| Crystal | Space group | Theory | Result | expt. |
|---|---|---|---|---|
| antifluorite Mg2Pb | - | DFT-PBEsol | cell length a 6.827 angstrom; density 5.339 g/cm^3; average nearest-neighbor distance 2.956 angstrom; average distance between Pb and its 8 nearest neighbours 2.956 angstrom | a = 6.81 Å (cF12), density 5.1 g/cm³ (antifluorite) |
| LaRu2Si2 | I4/mmm, no. 139 | DFT-PBEsol | cell length a 4.197 angstrom; cell parameter along the c axis 9.857 angstrom; density 7.596 g/cm^3; average nearest-neighbor distance 2.545 angstrom | a = 4.22, c = 9.951 Å (diffraction) |